Simulation summary

According to PET-MAD-S 1.6 (machine-learned potential), rock-salt rubidium bromide in Fm-3m (at 0.5 GPa) has an atomic volume of 40.2 Å^3/atom. Experimentally, RbBr (Fm-3m) at ambient pressure has a volume of 40.65 Å³/atom (diffraction).
According to PBEsol, tetragonal perovskite barium titanate (remark: doubtful) has a birefringence (ne − no) of -0.158. Experiment gives BaTiO3 (P4mm) a size of the birefringence of 0.073 (tetragonal, single crystal, 293 K, average of four crystals, optically negative).
At the MACE-MPA-0 (machine-learned potential) level, LaY in P-6m2 shows a bulk modulus B0 of 35 GPa.
At the PBEsol level, PtSi4Ti3 in Pm (-4.5% [001] uniaxial strain) shows an atomic volume of 14.3 Å^3/atom.
According to PET-OMAD-S (machine-learned potential), Ge4PtSe3Te2 in R3m has a formation energy per atom of -0.15 eV/atom.
According to PBE, Co2GeHfSi4 in Pm has a formation energy per atom of -0.28 eV/atom.
According to PBEsol, BaO2Pb in R-3m has a formation energy per atom of -1.49 eV/atom.
At the PBE+D3(BJ) level, Au2In in P6_3/mmc (at 10 GPa) shows a D(E) averaged from about 0.2 eV below to about 0.2 eV above EF of 0.225 states/eV per atom.
At the PBE+D3 level, beta-copper(I) chloride shows a lowest optical phonon frequency at Γ (imaginary shown as negative) of 36.86 cm-1.
At the PET-OMat-S (machine-learned potential) level, C2MoTa in P4/mmm (remark: without LO-TO splitting) shows a top zone-centre optical mode of 563 cm-1.
At the PBE+D3(BJ) level, BaMg2P2 in P-3m1 shows an atomic volume of 24.8 Å^3/atom.
At the GLLB-SC level, ordered Sn0.1Si0.4Ge0.5 in I-4 (+0.5% [001] uniaxial strain) shows a reciprocal of the direction-averaged inverse hole effective mass of 0.142 m₀.
At the PBE+D3(BJ) level, Mo2S3Te in P3m1 shows an atomic volume of 18.8 Å^3/atom.
According to GW (G₀W₀@PBE), wurtzite gallium phosphide in P6_3mc (-0.8% [0001] uniaxial strain) has a calculated lowest direct bandgap of 1.956 eV. In the lab, GaP (P63mc) shows a band gap of 2.19 eV (nanostructure, film, 10 K, photoluminescence excitation).
At the PBE level, CLi in Immm (+1.5% [001] uniaxial strain) shows an atomic volume of 12.0 Å^3/atom. When unstrained CLi (Immm) is measured, the volume is 11.99 Å³/atom (diffraction).
At the LDA level, AgIn in P4/mmm ((001) biaxial strain, ε = +2.4%) shows a lowest optical phonon frequency at Γ (imaginary shown as negative) of 81.99 cm-1.